First-principles data

Formula  Space group  Case  Theory  Remark  Average volume per atom [Å³ per atom]  measured
orthorhombic Al$_{3}$BPAsSb$_{2}$  Amm2, #38  -  DFT-PBEsol  -  22.6  -
rhombohedral KNN  R3m, #160  -  DFT-PBEsol  -  12.6  -
orthorhombic Ca$_{5}$Se$_{4}$Te  Immm, #71  -  PET-OMat-S+D3(BJ) (machine-learned potential)  -  26.5  -
Cu2FeGeSe4  I-42m  -  PET-OMat-S (machine-learned potential)  -  22.2  -
Ba3SrGa4Si4  P-6m2  -0.75% uniaxial strain along [0001]  PET-MAD-S 1.6 (machine-learned potential)  -  25.6  -
tetragonal CaLa$_{2}$Hg$_{3}$  P4/mmm, #123  -  r²SCAN+D3(BJ)  -  28.1  -
tetragonal Cu$_{3}$AsTe$_{4}$  I$\bar{4}$2m, #121  +2% uniaxial strain along [100]  PET-OMat-S (machine-learned potential)  -  27.3  -
LaCo2Ga  R-3m  -  DFT-r2SCAN  -  19.5  -
3R graphite (carbon)  -  -0.8% biaxial strain in the (0001) plane  SCAN+rVV10  -  8.6  unstrained C (R-3m): volume = 8.74 Å³/atom (diffraction)
hexagonal CaSiTeO$_{6}$  P$\bar{6}$c2, #188  +1.5% uniaxial strain along [0001]  DFT-PBEsol  -  12.1  -
monoclinic Na$_{4}$AuIBrCl  P2/m, #10  -0.8% uniaxial strain along [001]  DFT-PBEsol  -  26.6  -
tetragonal BeCdSe$_{2}$  P$\bar{4}$m2, #115  +0.5% biaxial strain in the (001) plane  r²SCAN+D3(BJ)  -  22.2  -
orthorhombic Cs$_{2}$AuI  Cmcm, #63  -  DFT-HSE06  doubtful: it relaxed to a cell whose proportions differ from the given one's by over 8%  52.6  -
monoclinic SiAs  C2/m  at 3 GPa  HSE06+D3(BJ)  -  19.7  -
β-copper mercury iodide  -  -  SevenNet-l3i5 (machine-learned potential)  -  34.5  volume = 32.45 Å³/atom (diffraction)
15R-zinc sulphide  -  +3% biaxial strain in the (0001) plane  DFT (LDA)  -  19.5  unstrained ZnS (15-layer polytype, R3m): volume = 19.85 Å³/atom (diffraction)
In2Sn2IBr5  Cm  -  DFT-r2SCAN  -  37.4  -
tetragonal ScAl$_{2}$N$_{3}$  I$\bar{4}$m2, #119  -2.25% uniaxial strain along [100]  GAM  -  11.8  -
orthorhombic RbKAuAs  Amm2, #38  -  OFR2  -  30.2  -
trigonal BaMgSbH  P3m1, #156  -  optB88-vdW  -  26.0  -
Mg4ZnTe5  R3m  -  SevenNet-l3i5 (machine-learned potential)  -  33.6  -
tetragonal Ti$_{6}$Nb$_{4}$CoPd  I4/mmm, #139  +1% biaxial strain in the (110) plane  MACE-MPA-0 (machine-learned potential)  -  16.6  -
rhombohedral Sr$_{3}$TaVO$_{8}$  R3m, #160  -  HISS  -  14.8  -
cubic Fr$_{2}$KYI$_{6}$  Fm$\bar{3}$m, #225  -  PET-MAD-S 1.6 (machine-learned potential)  -  51.8  -
monoclinic Ga$_{4}$Al$_{3}$N$_{5}$P$_{2}$  Cm, #8  -  DFT-r2SCAN  -  13.3  -
hexagonal zirconium dialuminide  P6/mmm, #191  -  TM  -  17.7  -
B3 beryllium selenide  -  +3% biaxial strain in the (001) plane  DFT-r2SCAN  -  17.8  -
monoclinic BaMg$_{2}$Zn$_{2}$  C2/m, #12  -  DFT-HSE06  -  27.9  -
rhombohedral Ti$_{2}$GaC  R3m, #160  -  DFT-PBEsol  -  13.4  -
tetragonal Zr$_{8}$Sn$_{3}$Ge  P422, #89  -  DFT-HSE06  -  22.1  -
monoclinic InGa$_{3}$P$_{4}$  Pm, #6  at 6 GPa  DFT-PBEsol  -  20.0  -
monoclinic La$_{2}$YCuO$_{6}$  P2/m, #10  -  SevenNet-0 (machine-learned potential)  -  14.4  -